Simulation summary

At the HSE06 hybrid DFT level, rhombohedral sodium indate (R-3m) (on the r2SCAN structure) shows a calculated band gap of 3.59 eV. Experiment gives it a band gap of 3.9 eV (powder). According to DFT (PBEsol), Nb2CAs MAX phase (P63/mmc) has a volume per atom of 14.0 Å^3/atom. At the PBE0 level, kyawthuite (bismuth antimonate) (C2/c) shows a calculated smallest direct gap of 5.14 eV. At the vdW-DF2 level, orthorhombic PbFeO(BO3) (Pnma) shows a unit-cell edge length a of 6.783 Å, a unit-cell parameter b of 6.093 Å and a lattice constant c of 8.959 Å. In experiments on it, a = 7.009, b = 5.941, c = 8.334 Å (X-ray diffraction, on the paper's own axes). At the HSE06+D3 level, tetragonal Re2Al (I4/mmm) shows a unit-cell edge length a of 2.958 Å and a lattice constant c of 9.356 Å. Experimentally, it has a = 2.98, c = 9.58 Å (powder). At the vdW-DF3-opt2 level, rock-salt sodium fluoride shows an elastic constant C33 of 110 GPa, an elastic constant C44 of 27.9 GPa and an elastic constant C66 of 27.9 GPa. Measurements on it find a C44 of 28.1 GPa (rocksalt). According to vdW-DF3-opt2, D03 triiron silicide has a G (polycrystalline average) of 103 GPa, an isotropic Young's modulus of 268 GPa, an orientation-averaged Poisson's ratio of 0.302, an elastic constant C11 of 304 GPa, an elastic constant C12 of 187 GPa and an elastic constant C13 of 187 GPa. Experiment gives Fe3Si (Fm-3m) a shear modulus of 88 GPa (experimental value quoted from Rausch and Kayser), a Young's modulus of 203.07 GPa, a C11 of 234.09 GPa (DO3) and a C12 of 156 GPa (single crystal, 293 K, ultrasonic). At the r2SCAN0 level, monoclinic ZrO2 (P21/c) shows a calculated band gap of 6.43 eV. When ZrO2 (P21/c) is measured, the band gap is 5.83 eV (monoclinic, direct). At the vdW-DF2 level, trigonal titanium dibromide (P-3m1) (remark: in its own antiferromagnetic order) shows a magnetization M of 0.00 Bohr magnetons per atom. According to PBE0, Mn5Si3O12 (Ia-3d) has a spin moment of manganese of 4.39 μB. At the DFT (PBEsol) level, monoclinic titanium tetrachloride (P21/c) shows a calculated band gap of 3.46 eV. At the r2SCAN+rVV10 level, monoclinic Bi2Hg3S2Cl8 (C2/m) shows a unit-cell edge length a of 13.009 Å, a unit-cell parameter b of 7.415 Å, a lattice constant c of 9.272 Å and a lattice angle β of 117.28 degrees. Experiment gives it a = 12.938, b = 7.383, c = 9.261 Å (on the paper's own axes). According to HSE06+D3, zinc gallate spinel (remark: the highest of several) has a wavenumber of the LO mode at the zone centre of 696 cm-1. At the rev-vdW-DF2 level, KAg2PS4 (I-42m) shows an E_f of -0.51 eV atom⁻¹. According to r2SCAN meta-GGA, Heusler Ni2MnIn has an atomisation energy per atom of 3.94 eV atom⁻¹. According to r2SCAN0, kotoite (magnesium orthoborate) has a calculated band gap of 8.67 eV.